DFT results

* Pd$_6$AlBBi (P$\bar{6}$, no. 174), -3.6% [0001] uniaxial strain: revTPSS calculated energy gap 0.00 eV
* TiHf2NbO8 (P2), +0.75% uniaxial strain along [010]: DFT-r2SCAN calculated energy gap 0.00 eV
* WRe$_2$S$_3$Se$_3$, freestanding sheet: HSE06@PBE calculated energy gap 0.80 eV
* SnGe$_7$S$_2$Se$_6$ (Pm, no. 6): HSE06@PBE calculated energy gap 1.07 eV
* BN (boron nitride), freestanding sheet: DFT-HSE06 calculated energy gap 5.62 eV
* LiC (Immm): HSE06@PBE calculated energy gap 4.53 eV
* CaSrSn$_2$O$_6$ (P4/mmm, no. 123): SCAN calculated energy gap 2.27 eV
* Bi2O3 (P-3m1): GLLB-SC calculated energy gap 2.66 eV [measured: Bi2O3 (cubic): band gap = 2.9 eV (300 K, approximate)]
* Sb4S3SeTe2, sheet: DFT-PBEsol calculated energy gap 0.61 eV
* Sb2SiO5 (Imm2), on the lattice of Sb2CO5: vdW-DF2 calculated energy gap 0.00 eV
* CsRbLi$_4$Cl$_6$ (C2/m, no. 12), (001) in-plane biaxial strain of +0.5%: HSE06@PBE calculated energy gap 6.39 eV
* HfPtSi2 (Pmc21): TPSS calculated energy gap 0.00 eV
* NbVO5 (Pmn21): DFT-r2SCAN calculated energy gap 2.01 eV
* ordered Hf$_{0.5}$Zr$_{0.5}$O$_2$ (P$\bar{4}$m2, no. 115): HSE06@PBE calculated energy gap 6.27 eV
* La$_2$NiAlO$_6$ (P4/mmm, no. 123), at 5 GPa: DFT-PBE calculated energy gap 0.00 eV
* ordered BaSi$_{1.5}$Ge$_{0.5}$ (Imm2, no. 44), +1.5% [010] uniaxial strain: DFT-r2SCAN calculated energy gap 0.00 eV
* HfZr3O8 (C222), +1.5% biaxial strain in the (100) plane: HSE06@PBE calculated energy gap 6.05 eV
* Ruddlesden-Popper barium orthoplumbate: GW (G₀W₀@PBE) calculated energy gap 2.15 eV [measured: optical gap = 1.45 eV (from a Tauc plot, at an unstated temperature, by diffuse reflectance, on a powder)]
* h-scandium nitride (P6$_3$/mmc, no. 194): HSE03 calculated energy gap 1.26 eV [measured: ScN (rock salt, Fm-3m): band gap = 1.2 eV (ARPES)]
* ordered Mo$_{0.5}$W$_{0.5}$N (P$\bar{6}$, no. 174), lattice fixed to that of ZrWN$_2$: DFT-PBE calculated energy gap 0.00 eV
* ordered Sn$_{0.1}$Si$_{0.4}$Ge$_{0.5}$ (I$\bar{4}$m2, no. 119): AM05 calculated energy gap 0.24 eV
* ordered NiSe$_{0.5}$Te$_{0.5}$ (P$\bar{4}$m2, no. 115): DFT-PBEsol calculated energy gap 0.00 eV
* ordered Sn$_{0.125}$Si$_{0.375}$Ge$_{0.5}$ (P3m1, no. 156), [0001]–[1$\bar{1}$00] shear strain: +3%: DFT-r2SCAN calculated energy gap 0.00 eV
* CoF2 (P42/mnm), +1.6% biaxial strain in the (001) plane: DFT-PBEsol (remark: doubtful: the gap is so narrow that the bands may be crossed or inverted) calculated energy gap 0.08 eV
* PbSiCSn (P3m1, no. 156), at 1 GPa: DFT (LDA) calculated energy gap 0.00 eV
* YFe$_2$ (P6$_3$/mmc, no. 194), (0001) in-plane biaxial strain of +1.5%: DFT-PBEsol calculated energy gap 0.00 eV
* SnSi$_2$O$_6$ (C2, no. 5): DFT-HSE06 calculated energy gap 5.22 eV
* pyrite-type CdS$_2$ (Pa$\bar{3}$, no. 205), +2% [111] uniaxial strain: DFT-r2SCAN calculated energy gap 1.44 eV
* rock-salt strontium oxide, +1% [001] uniaxial strain: HSE06@PBE calculated energy gap 4.99 eV [measured: unstrained SrO (Fm-3m): band gap = 5.7 eV]
* ordered W$_{0.5}$Mo$_{0.5}$Te$_2$ (P$\bar{6}$m2, no. 187), (0001) in-plane biaxial strain of +1.5%: HSE06@PBE calculated energy gap 1.05 eV
* NaBiS2 (Fddd): HSE06@PBE calculated energy gap 1.17 eV [measured: NaBiS2 (alloy, Fm-3m): band gap = 1.4 eV (nanostructure, optical absorption)]
* CoCu2Al (P2/m): DFT-PBE calculated energy gap 0.00 eV